tungstenite (S2W) [P6_3/mmc], 2D slab, 3L; r2SCAN+rVV10; electron affinity: 4.08 eV [observed: S2W (R3m): electron affinity 3.62 eV (film, 1 layer, inverse photoemission with UPS)]
monoclinic AlAs2In4P3(010) [Cm], 8.3 Å slab; PBEsol; electron affinity: 4.03 eV
monoclinic HfO4Zr(010) [P2_1/m], 5.4 Å slab; PBEsol; electron affinity: 2.28 eV
Ge4H, 2D slab, Br-terminated in place of the outermost H; HSE06; electron affinity: 4.93 eV
GeBi2S2Te2 [R3m], sheet, 1 layer; r2SCAN+rVV10 (remark: doubtful); electron affinity: 4.86 eV
rock-salt MgS(001) [Fm-3m], 10.4 Å slab; RPBE+D3; electron affinity: 2.38 eV
GeSb2SeTe3 [R3m], sheet, 2 layers; r2SCAN (remark: doubtful); electron affinity: 5.13 eV
GeSiCSn [P3m1], (11-20) surface, 7.4 Å film; PBEsol; electron affinity: 4.33 eV
PbBi2Se4 [R-3m], sheet, 2 layers; rVV10; electron affinity: 5.24 eV
HSi3, 2D slab, Cl-terminated in place of the outermost H; PBEsol; electron affinity: 4.85 eV
W2MoTe2S2Se2, sheet; WC; electron affinity: 3.78 eV
trigonal C2SiTa(11-20) [P3m1], 6.4 Å slab; PBEsol; electron affinity: 4.08 eV
YAlO3 [R-3c], (11-20) surface, 10.5 Å film; HSE06@PBE; electron affinity: 2.04 eV
In2GaAsP2 [Cc], (010) surface, 6.2 Å film; PBEsol; electron affinity: 4.81 eV
rhombohedral In2PSb(11-20) [R3m], 6.6 Å slab; PBEsol; electron affinity: 4.59 eV
tetragonal CdMgTe2(110) [I-42d], 9.1 Å slab; PBE+D3(BJ); electron affinity: 3.55 eV